Computed values

[r2SCAN meta-GGA] yttrium tantalum oxide YTaO4 (C2/c): theoretical band gap = 4.13 eV; vs measured: YTaO4 (phase not stated): optical gap 5.2 eV (luminescence excitation spectrum)
[HSEsol] Mn4O3S3 (R32), +3% biaxial (0001) strain at constant perpendicular cell length (remark: doubtful: the step to a band edge, which was taken from another method's bands, may not hold here): theoretical band gap = 0.74 eV
[RPBE] MnFePdPt intermetallic (Pmm2) (remark: not the ground state): theoretical band gap = 0.00 eV
[DFT (PBEsol)] EuYRu4Al6 (P6/mmm), +0.75% shear strain between [1-100] and [0001]: theoretical band gap = 0.00 eV
[DFT (PBE)] Ag5NiSn2 intermetallic (Pmm2): theoretical band gap = 0.00 eV
[PBE+D3] beta-Si3N4: theoretical band gap = 4.24 eV; vs measured: Si3N4 (amorphous): band gap 5.0 eV (approximate value)
[GW (G0W0@PBE)] B3 AlSb, at p = 3 GPa: theoretical band gap = 1.60 eV; vs measured: AlSb (F-43m) at ambient pressure: band gap 1.6 eV
[HSE06 hybrid DFT] TiSn2S3Se3 (P3m1), -0.75% biaxial strain in the (0001) plane: theoretical band gap = 0.83 eV